First-principles data

| formula | symmetry | case | theory | remark | result | expt. |
|---|---|---|---|---|---|---|
| NbWCo4 | F-43m, no. 216 | uniaxial [001] strain of +3% | DFT (PBEsol) | doubtful | maximum atom-resolved spin moment 0.219 Bohr magnetons | - |
| ordered Sn0.5Ge0.5O2 | - | freestanding sheet, uniaxial ε = +0.8% along the shortest lattice translation | rigid-ion Morse (force field) | - | wavenumber of the lowest-lying optical phonon at the Brillouin zone centre (negative if imaginary) 123.2 cm-1 | - |
| PbSnSSe | P4/mmm, no. 123 | - | DFT (PBE) | - | computed bandgap energy 0.00 eV | - |
| V2MoO8 | - | freestanding sheet, uniaxial ε = -0.5% along the shortest lattice translation | DFT (r2SCAN) | - | hole effective mass (harmonic mean over directions) 5.883 m₀; energy relative to the unstrained structure 0.097 meV/atom; uniaxial stress (tension positive) -0.236 N/m | - |
| zincblende BP | - | - | PBE+D3(BJ) | - | static dielectric constant 9.3 | static permittivity 11 (cubic, 298 K) |
| Cd2ZnS3 | P3m1 | on the lattice of Cd2ZnSe3 | DFT (PBE) | - | average nearest-neighbor distance 2.569 Å; ⟨d⟩ from the S site to its 4 NNs 2.621 Å | - |
| CdI2 | - | freestanding sheet | hybrid DFT (HSE06) | - | conduction band minimum below the vacuum level 3.42 eV | - |
| Hf2ZrCN2 | C2, no. 5 | +2.4% equibiaxial strain in (001) | DFT (PBE) | - | mean atomic volume 12.5 A^3/atom | - |
| zeta phase FeZn13 | - | -2% equibiaxial strain in (001) | DFT (PBE) | doubtful | energy relative to the unstrained structure 6.313 meV/atom | - |
| MoS2 | - | freestanding sheet, uniaxial ε = +3% along the shortest lattice translation | RPBE | - | E_vac − E_VBM 5.75 eV | - |
| ordered Cd0.5Zn0.5S | P3m1, no. 156 | -4.5% equibiaxial strain in (0001) | Stillinger-Weber (force field) | - | mean atomic volume 20.9 A^3/atom | - |
| InSc2N3 | I4/mmm | on the lattice of YSc2N3 | PET-MAD-S 1.6 (machine-learned potential) | - | modulus of rigidity (Hill average) 106.0 GPa; isotropic Young's modulus in the Voigt–Reuss–Hill (VRH) scheme 258.4 GPa; stiffness matrix element C11 323.9 GPa; stiffness matrix element C12 23.96 GPa; stiffness matrix element C13 109.7 GPa; stiffness matrix element C33 243.0 GPa | - |
| ordered BaZr0.5Ti0.5O3 | P4/mmm, no. 123 | +1% equibiaxial strain in (100) | DFT (PBEsol) | doubtful | electron band mass 0.67 m₀ | - |
| PtPdSe2S2 | P-1 | -2% uniaxial strain along [001] | rev-vdW-DF2 | - | mean atomic volume 20.8 A^3/atom | - |
| IrAl2 | P4/mmm, no. 123 | - | PW91 | - | mean atomic volume 17.3 A^3/atom | - |
| IrPdSi2 | Pmc2_1, no. 26 | - | MACE-MPA-0 (machine-learned potential) | - | modulus of rigidity (Hill average) 73.83 GPa; isotropic Young's modulus in the Voigt–Reuss–Hill (VRH) scheme 193.5 GPa; Poisson's ratio (Voigt–Reuss–Hill average) 0.310; longitudinal wave speed c_L in a polycrystal 5.175 km s⁻¹; polycrystalline shear wave velocity 2.715 km s⁻¹; Debye temperature derived from elastic moduli 369.0 K | - |
| CaCO3 | Pnma, no. 62 | -1.6% equibiaxial strain in (001) | HSE06@PBE | - | computed bandgap energy 6.95 eV | - |
| GeO2 | Pccn, no. 56 | - | HSE06@PBE | - | computed minimum direct band gap 5.162 eV | GeO2 (rutile, P42/mnm): band gap 4.68 eV (10 K, optical absorption) |
| Ca3F2Br4 | I4/mmm, no. 139 | - | PET-MAD-S 1.6 (machine-learned potential) | - | heat of formation -2.83 eV atom⁻¹ | - |
| Lu2Bi2AsCl | P3m1, no. 156 | - | optB88-vdW | doubtful: it includes the strain energy of another functional's geometry | heat of formation -0.69 eV atom⁻¹ | - |
| In6P5As | C222 | - | DFT (PBEsol) | - | mean atomic volume 25.8 A^3/atom | - |
| beta-cristobalite SiO2 | I-42d, no. 122 | under an applied pressure of 2.5 GPa | DFT (PBE) | - | a-axis length 4.825 Å; cell parameter along the c axis 7.329 Å; mass density 2.339 g/cm3; average nearest-neighbor distance 1.625 Å; shortest center-to-vertex distance in the Si coordination polyhedron 1.625 Å; maximum distance from Si to its first-shell neighbors 1.625 Å | SiO2 (amorphous, fused quartz fiber) at ambient pressure: density 2.2 g/cm³; SiO2 (β-cristobalite, I-42d) at ambient pressure: a = 5.07, c = 7.17 Å |
| TaMoS4 | Pm | - | PBE+D3(BJ) | - | shortest center-to-vertex distance in the Mo coordination polyhedron 2.415 Å; maximum distance from Mo to its first-shell neighbors 2.421 Å | - |
| Sn3Si2GeO12 | P2, no. 3 | under an applied pressure of 5 GPa | HSE06@PBE | - | computed minimum direct band gap 3.721 eV | - |